Calculated properties

alpha-quartz O2Si (10-10) surface in P3_221, no. 154, 7.1 Å thin film / PBE+D3(BJ) (remark: doubtful: the cell's symmetry or starting geometry may have kept it from a lower structure) / ionization energy: 7.4 eV; vs observed: O2Si (amorphous): ionisation energy 9.4 eV
ordered Li0.5Na1.5O in Ibam, no. 72 / PBE / formation energy: -1.1 eV per atom
Pb3Sn2SeTe4 in I4mm, (100) surface, 4.5 Å film / PBEsol / electron affinity: 3.7 eV
strontium tin lead oxide Sr6SnPbO2 in Fm-3m, no. 225 / MACE-MPA-0 (machine-learned potential) / volume: 28 Å³ per atom
AsGa2N (11-20) surface in R3m, no. 160, 5.4 Å thin film / PBE / theoretical band gap: 0.3 eV
ordered Sn0.5Si0.5O2 (100) surface in Pmn2_1, no. 31, 6.0 Å thin film / PBE / surface energy: 0.5 J/m²
gallium aluminum antimonide Ga2AlSb3 in Imm2, no. 44, (100) surface, 4.3 Å thin film / PBEsol+D3(BJ) / theoretical smallest direct gap: 1.391 eV
AsBrW, Te substitutional on As in a sheet, at an equibiaxial in-plane strain of +2%, 1 of every 12 replaced / LDA (remark: doubtful) / work function: 5.2 eV
PtSeTe (11-20) surface in P3m1, no. 156, 5.9 Å thin film / MACE-MPA-0 (machine-learned potential) / surface energy: 0.7 J/m²
B2 CoAl in Pm-3m, (110) surface, 14.1 Å film / LDA (remark: doubtful: it includes the strain energy of another functional's geometry) / surface energy: 2.5 J/m²
wurtzite BN (11-20) surface, 12.8 Å thin film / HSEsol / theoretical smallest direct gap: 5.679 eV; vs observed: BN (hexagonal (h-BN), P63/mmc): smallest direct gap 6.45 eV (film, doped, 300 K, photocurrent excitation spectroscopy)
ordered Ge0.5Si0.5O2 (110) surface in I4_1md, no. 109, 6.5 Å thin film / PBE / ionization energy: 8.5 eV